DFT results

Crystal	Space group	Case	experiment	Theory	Remark	Result
Li2Si3O7	Pbcm	+1.6% uniaxial strain along [100], other dimensions held	-	HSE06	-	me* 0.55 m0
Al5 Ta1 Ti4	P4/mmm, tetragonal	-	-	MVS	-	reflectivity at 589 nm 50.89 %; real refractive index (589 nm) 2.755; extinction coefficient κ (λ = 589 nm) 2.888; real refractive index (193 nm) 2.174; extinction coefficient κ (λ = 193 nm) 2.204
Ag1 Ti1	Pm-3m, cubic	-	-	LDA	-	electronic density of states near the Fermi level (within about 0.2 eV) 1.139 states/eV per atom; mean Fermi velocity ⟨vF⟩ 2.683 10⁵ m/s; electron spin polarization in an energy window around EF 3.25 %; maximum spin magnetic moment on a single atom 0.786 μB; energy relative to the P4/mmm phase 90.22 meV per atom
CrP2Se6	R3	+3% biaxial strain in the (0001) plane, other dimensions held	-	GAM	-	electronic density of states near the Fermi level (within about 0.2 eV) 0.536 states/eV per atom; electron spin polarization in an energy window around EF 89.04 %; maximum spin magnetic moment on a single atom 3.084 μB
ordered RbTe0.75Se0.25	Pm, monoclinic	+1.5% biaxial strain parallel to (001)	-	r2SCAN	-	volume 39.6 Å³ per atom
Cu2 Se4 Zn1 Zr1	I-42m, tetragonal	-	-	SCAN+rVV10	doubtful	direction-averaged hole mass mh (harmonic mean) 1.891 m0
Ag1 Mn2 Sb1 Te4	I-42m, tetragonal	-	-	SevenNet-l3i5 (machine-learned potential)	not the ground state	volume 33.8 Å³ per atom
Al3 Co1 Ni1	Imm2, orthorhombic	-0.5% biaxial strain parallel to (100)	-	PBEsol	-	electronic density of states near the Fermi level (within about 0.2 eV) 0.596 states/eV per atom; strain energy per atom 0.573 meV per atom; average in-plane stress (tensile positive) -1.336 GPa
Cl6 K1 V1	F-43m, cubic	-	-	r2SCAN	-	ΔHf -1.45 eV per atom
antiperovskite tetracobalt nitride	-	uniaxial [001] strain of -1%	Co4N (Pm-3m): ordered moment 1.75 μB (film, for Co, 17 K, polarised neutron reflectivity at 0.5 T)	SCAN	-	electronic density of states near the Fermi level (within about 0.2 eV) 0.962 states/eV per atom; electron spin polarization in an energy window around EF -77.95 %; maximum spin magnetic moment on a single atom 2.048 μB
S3 Se2 Te1 Zn6	R3m, rhombohedral	-	-	PET-OMat-S (machine-learned potential)	without LO-TO splitting	maximum zone-center phonon frequency (no LO-TO splitting) 316 cm^-1
B2 Ir3	Imma, orthorhombic	-	-	PET-OMat-S (machine-learned potential)	-	ΔHf -0.21 eV per atom
B1 Ba1 Bi1 S4	C2/m, monoclinic	-	volume 24.76 Å³/atom (293 K, diffraction)	HSE06	-	volume 25.8 Å³ per atom
ordered Mg0.5Zn0.5S	P-4m2, tetragonal	+0.75% biaxial strain parallel to (001)	-	HSE06	-	theoretical smallest direct gap 3.724 eV; strain energy per atom 0.457 meV per atom; average in-plane stress (tensile positive) 0.541 GPa
TiTe3Se	Ama2	-	-	r2SCAN	-	ΔHf -0.52 eV per atom
Hf1 Pb1 Pd1	F-43m, cubic	-	-	PBEsol	doubtful: the gap is so narrow that the bands may be inverted	direction-averaged hole mass mh (harmonic mean) 0.420 m0
C14H10N4O4	P-1, triclinic	uniaxial [100] strain of -0.8%	-	HSE06+D3(BJ)	doubtful	me* 4.31 m0
C6 Cl4 O6 Ru2	C2/m, monoclinic	under 2 GPa	-	LDA	-	me* 2.14 m0
PtI2Br	C2/c	+2% biaxial strain in the (001) plane	-	HSE06	-	distance from I to its farthest first-shell neighbor 3.532 Å
Ba7 Li2 O40 P12 Sn2	P-1, triclinic	-	-	vdW-DF-cx	-	volume 13.9 Å³ per atom
Ir1 Mo1 O6 Ru1	P3m1, trigonal	under biaxial strain of -3.6% in the (0001) plane, other dimensions fixed	-	r2SCAN	-	electronic density of states near the Fermi level (within about 0.2 eV) 0.326 states/eV per atom; electron spin polarization in an energy window around EF -1.79 %; maximum spin magnetic moment on a single atom 1.703 μB; strain energy per atom 62.62 meV per atom; average in-plane stress (tensile positive) -30.06 GPa
Pd2Si (palladium silicide)	P63/mmc, hexagonal	-	-	PET-OMAD-S (machine-learned potential)	-	stiffness matrix element C11 242.8 GPa; stiffness matrix element C12 258.6 GPa; stiffness matrix element C13 152.6 GPa; stiffness matrix element C33 200.8 GPa; stiffness matrix element C44 60.25 GPa
Cd2 Sn1 Te5 Zn2	Cm, monoclinic	ordering with Cm symmetry, 53% of pairs unlike	-	PBEsol	-	density 5.705 g/cm3; mean distance to the closest neighbouring atom 2.707 Å; lattice parameter a 7.576 Å; length of lattice vector b 23.08 Å; cell length c 7.935 Å; conventional-cell β 111.0 deg
C1 In1 Nb1 Sc1	P-3m1, trigonal	-	-	PBEsol	-	electronic density of states near the Fermi level (within about 0.2 eV) 0.434 states/eV per atom; G_VRH 79.87 GPa; VRH-averaged elastic modulus E 197.1 GPa; stiffness matrix element C11 240.4 GPa; stiffness matrix element C12 72.87 GPa; stiffness matrix element C13 65.97 GPa